Simulation summary

DFT (PBEsol) predicts that Rb2ZnPo2 (Ibam) has a cell volume per atom of 40.4 Å³/atom.
PET-OMat-S (machine-learned potential) gives trigonal NiAgSn6 (P3) a cell volume per atom of 24.8 Å³/atom.
hybrid DFT (HSE06) gives Hf3Zr3PtPd (R3) a cell volume per atom of 20.0 Å³/atom.
DFT (r2SCAN) gives triclinic MgCd2Zn2O5 (P1) (P1 site ordering) a cell volume per atom of 13.5 Å³/atom.
DFT (PBEsol) gives FeMnPtPd2Ni3 (Pm) (at 1.5 GPa) a cell volume per atom of 12.6 Å³/atom.
EAM (force field) gives tetragonal WPtNi6 (P4/mmm) a cell volume per atom of 11.6 Å³/atom.
MS-PBEl gives tetragonal Sc2FeAl4Ga2 (I4/mmm) a cell volume per atom of 17.4 Å³/atom.
When unstrained V8O15 (P-1) is measured, the volume is 9.90 Å³/atom (diffraction). DFT (PBEsol) gives Magnéli phase V8O15 (under uniaxial strain of +1.5% in the [010] direction) a cell volume per atom of 9.8 Å³/atom.